Computed values

Formula, Symmetry, Case, Method, Remark, Result, observed
InGa2Al2Sb5, R3m, +1.8% shear strain between [11-20] and [1-100], DFT (PBEsol), -, mean NN distance 2.670 Å; smallest first-neighbour distance of indium 2.752 Å; longest center-to-vertex distance in the In coordination polyhedron 2.814 Å, -
rock-salt NaI, -, -4.5% uniaxial strain along [111], PBE+D3, -, directional harmonic mean hole mass ⟨1/m_h*⟩⁻¹ 0.723 mₑ; strain energy per atom 3.851 meV/atom; stress along the uniaxial loading direction (positive for tension) -0.807 GPa, -
Ga3PBiSb, "P3m1, #156", -, DFT (PBEsol), -, ΔH_f -0.07 eV/atom, -
TaSi2CGe2, "P3m1, #156", -, DFT (r2SCAN), -, ΔH_f 0.28 eV/atom, -
Cr2Fe2BaO8, "R-3, #148", -, PBE+U, -, magnetic moment per atom 0.00 μB per atom, -
MoSSe, -, "nanosheet, +2.4% biaxial strain in its plane", HSE06@PBE, -, conduction band minimum below the vacuum level 3.83 eV, -
zinc-blende AlAs, "F-43m, #216", -, PET-OMat-S (machine-learned potential), -, G_H 39.91 GPa; Young's modulus E in the Hill approximation 99.87 GPa; C11 103.6 GPa; C12 48.52 GPa; C44 51.21 GPa, "shear modulus = 42.4 GPa, Young's modulus = 116 GPa, C11 = 119.9 GPa (zincblende), C12 = 57.2 GPa (zinc blende, 300 K), C44 = 57.2 GPa (zinc blende, 300 K)"
ordered In0.25Ga0.75N, "R3m, #160", -, DFT (PBE), -, calculated minimum direct band gap 0.452 eV, "In0.25Ga0.75N (alloy, P63mc): band gap = 2.55 eV (film, 105 nm, 295 K, optical transmission)"
MoW2Si6, "C2/m, #12", "+2.4% uniaxial strain along [001], other dimensions held", SevenNet-l3i5 (machine-learned potential), -, strain energy per atom 6.872 meV/atom; stress along the uniaxial loading direction (positive for tension) 6.592 GPa, -
ordered SrBr0.5I1.5, "P3m1, #156", -, SevenNet-l3i5+D3(BJ) (machine-learned potential), -, wavenumber of the lowest-lying optical phonon at the Brillouin zone centre (negative if imaginary) 18.36 cm-1, -
Na2TaNbO6, R3, -, DFT (PBE), -, average electron effective mass 0.77 mₑ, -
SnFeBaTe4, "I-4, #82", -, DFT (PBE), -, magnetic moment per atom 0.57 μB per atom, -
NbTiN2, "P4/mmm, #123", -, DFT (PBEsol), -, volume per atom 10.0 Å³/atom, -
SnSrAu2O4, "P-3m1, #164", -, WC, doubtful, DOS near E_F (about ±0.2 eV) 0.715 states/eV per atom, -
CdPbS2, "R3m, #160", -, PW91, -, calculated band-gap energy 1.17 eV, -
r-BN, "R3m, #160", -, HSE06@PBE, -, calculated band-gap energy 5.36 eV, "optical gap = 5.95 eV (3-layer polytype, 8 K, micro-photoluminescence)"
Mg2SiO4, "P-3m1, #164", -, DFT-LDA, -, calculated band-gap energy 4.90 eV, "Mg2SiO4 (forsterite, Pnma): band gap = 7.8 eV"
CuSmBiO4, "I4mm, #107", -, DFT (PBE), -, cell parameter a 3.934 Å; unit cell dimension c 12.65 Å; ρ_calc 8.256 g cm⁻³; mean NN distance 2.166 Å; smallest first-neighbour distance of copper 1.972 Å; longest center-to-vertex distance in the Cu coordination polyhedron 1.972 Å, -
33R-SiC, "R3m, #160", "+1% uniaxial strain along [1-100], other dimensions held", PET-MAD-S 1.6+D3(BJ) (machine-learned potential), -, strain energy per atom 1.492 meV/atom; stress along the uniaxial loading direction (positive for tension) 4.576 GPa, -
ReW, "Cmmm, #65", "+2% biaxial strain in the (100) plane, other dimensions held", DFT (PBE), "doubtful: differences from other cells or methods may come from unequal k-meshes, smearings or other settings", wavenumber of the lowest-lying optical phonon at the Brillouin zone centre (negative if imaginary) 84.24 cm-1, -
ordered PtGe0.25Si0.75, "Pm, #6", -, DFT (PBEsol), -, volume per atom 15.2 Å³/atom, -
CdS, "P3221, #154", -, GW (G₀W₀@LDA), -, calculated band-gap energy 1.67 eV, CdS (P63mc): band gap = 2.4 eV (bulk)
zinc-blende ScN, -, -, MACE-MPA-0 (machine-learned potential), -, bulk elastic modulus 142 GPa, "ScN (Fm-3m): bulk modulus = 221 GPa (powder, synchrotron XRD in a diamond anvil cell to 53.9 GPa)"
hcp Co, P63/mmc, -, TPSS, -, DOS near E_F (about ±0.2 eV) 0.869 states/eV per atom; spin polarization around the Fermi energy -67.47 %; largest on-site spin moment 1.750 μB, "ordered moment = 1.71 μB (powder, for Co)"
Hg2AsBr, P3m1, -, DFT (PBEsol), -, ρ_calc 7.354 g cm⁻³; mean NN distance 2.645 Å; cell parameter a 4.462 Å; unit cell dimension c 7.281 Å; d_avg (Hg site to first-shell neighbours) 2.723 Å, -
HfEuO2Cl2, "P4mm, #99", -, DFT (r2SCAN), doubtful, DOS near E_F (about ±0.2 eV) 0.458 states/eV per atom; spin polarization around the Fermi energy 77.15 %, -
ordered Ga0.25Al0.75As0.25Sb0.75, "Cm, #8", +1% biaxial strain in the (100) plane, DFT-LDA, -, volume per atom 27.5 Å³/atom, -
InLiO2, "P63/mmc, #194", -, DFT (PBE), -, wavenumber of the lowest-lying optical phonon at the Brillouin zone centre (negative if imaginary) -94.08 cm-1, -
Hf2ZrTiS8, P2/m, -, PBE+D3(BJ), -, directional harmonic mean hole mass ⟨1/m_h*⟩⁻¹ 0.581 mₑ; G_H 28.99 GPa; Young's modulus E in the Hill approximation 70.17 GPa; Poisson's ratio (Voigt–Reuss–Hill average) 0.210, -
ordered W0.5Mo0.5Te2, -, "nanosheet, +1.6% biaxial strain in its plane", RPBE, -, directional harmonic mean hole mass ⟨1/m_h*⟩⁻¹ 0.479 mₑ, -
NiZrGe2, "Pmn21, #31", "+1.5% biaxial strain in the (001) plane, other dimensions held", DFT (PBE), -, DOS near E_F (about ±0.2 eV) 0.446 states/eV per atom; strain energy per atom 5.316 meV/atom; avg. in-plane stress (+ = tension) 3.464 GPa, -
hcp Ru, "P63/mmc, #194", -, DFT (PBEsol), -, volume per atom 13.3 Å³/atom, volume = 13.57 Å³/atom (diffraction)